Simulation summary

Compound, Symmetry, System, Method, Remark, Result, lab value
Ba3Ac, P63/mmc, "neutral V(Ac), calculated in a cell of 24 atoms", DFT-r2SCAN, -, density of states within about 0.4 eV of the Fermi level 1.743 states/eV per atom, -
Li2CrO4, Cmcm, -, DFT-HSE06, -, calculated widest gap near the Fermi level 3.897 eV; calculated gap between filled and empty levels 3.897 eV, -
rocksalt YSb (0 0 1) surface, -, 6.1 Å thick layer, DFT-PBEsol, doubtful, density of states within about 0.2 eV of the Fermi level 0.099 states/eV per atom, -
marcasite-type RuSb2 (0 1 0) surface, Pnnm, 16.7 Å thick layer, DFT-HSE06, "doubtful: the step to a band edge, which was taken from another method's bands, may not hold here", calculated smallest direct gap 0.748 eV, "bulk RuSb2 (orthorhombic marcasite-type, Pnnm): smallest direct gap 0.79 eV (single crystal, along c, infrared reflectivity)"
LaCuOS, P-6m2, "(11-20) surface, 6.0 Å film", DFT-PBE, -, calculated band gap 1.71 eV, bulk LaCuOS (P4/nmm): band gap 3.1 eV
AlTaO4 (1 1 0) surface, C2/m, 10.9 Å thick layer, LAK, -, electron affinity 3.02 eV, -
HfSiC2, R3m, -, DFT-PBE, doubtful: it includes the strain energy of another functional's geometry, formation energy -0.02 eV per atom, -
In3GaTeSe3, P3m1, "S(Te), 1/4 substitution", MACE-MPA-0+D3(BJ) (machine-learned potential), -, substitution energy -0.78 eV, -
Be3ZnS2Te2, R3m, "(11-20) surface, 9.6 Å film", DFT-HSE06, -, calculated band gap 2.59 eV, -
Ta5NbN6, P-62m, -, DFT-r2SCAN, -, lattice constant a 5.211 Å; lattice constant c 5.823 Å; density 13.12 g/cm³; mean distance to the nearest neighbour 2.087 Å; shortest distance between two atoms 2.043 Å, -
CaMg2Sb2, P-3m1, "Ge substituting for Sb, 25% Ge", DFT-PBEsol, -, lattice constant a 4.587 Å; lattice constant c 7.354 Å; mean distance from the doped site to its 7 nearest neighbours 2.902 Å; change in volume per atom -3.815 %, -
HfZrTiN3, P3m1, -, DFT-PBE, -, density of states within about 0.4 eV of the Fermi level 0.343 states/eV per atom, -
WSnS2Te2, Imm2, "(110) surface, 16.1 Å film", DFT-PBEsol, -, mean distance to the nearest neighbour 2.523 Å; distance between the film's outermost nuclei 14.47 Å; shortest distance between two atoms 2.255 Å, -
PdSi (0 0 1) surface, P213, 4.8 Å thick layer, DFT-r2SCAN, -, density of states within about 0.2 eV of the Fermi level 0.251 states/eV per atom, -
FeB-type TiSi (1 0 0) surface, Pnma, 6.5 Å thick layer, DFT-r2SCAN, doubtful: so small a gap may close between the k-points, calculated band gap 0.03 eV, "bulk TiSi (Pnma): band gap 0 eV (metallic, no gap)"
TiO2, P3221, -, DFT-PBE, -, mean electronic relative permittivity 3.657; long-wavelength refractive index (mean over directions) 1.912; birefringence (extraordinary less ordinary index) 0.036, "TiO2 (anatase, I41/amd): refractive index 2.49 (at 589 nm, bulk); TiO2 (rutile, P42/mnm): electronic permittivity 7.37 (weighted mean over directions), size of the birefringence 0.287 (at 589 nm)"